Simulation summary

VCo$_2$NiSi$_2$ [Pmn2$_1$] was studied in MACE-MPA-0 (machine-learned potential), where its energy of formation equals -0.5 eV per atom.
MnP-type platinum silicide was studied in PBEsol, where its volume equals 15 Å³ per atom. When PtSi (Pnma) is measured, the volume is 14.79 Å³/atom (diffraction).
The (010) surface of GeSi5 [Imm2] (5.8 Å film, hydrogen-capped) was studied in PBEsol, where its calculated band gap equals 1.4 eV.
Within PBE, the (100) face of Mg$_2$SnSiN$_4$ [I$\bar{4}$] (slab thickness = 4.7 Å) is found to have a calculated band gap of 0.7 eV.
Within r²SCAN, Sn3SiGe [Pm] is found to have an energy of formation of 0.1 eV per atom.
Within LAK, the neutral Zn vacancy in gahnite (zinc aluminate) (periodic cell with 28 atoms) is found to have a net spin moment of the cell of 2 μB and a largest spin moment on one atom of 0.405 μB.
Within PBE, a (001)-oriented slab of BaLa$_2$HfO$_6$ (thickness: approx. 9 Å, indexing: ordered cell, substitution: Sc for outermost La) is found to have an electron affinity of 2.2 eV.
Within PBE, SnSiO$_4$ [C222$_1$] is found to have an energy of formation of -2.0 eV per atom.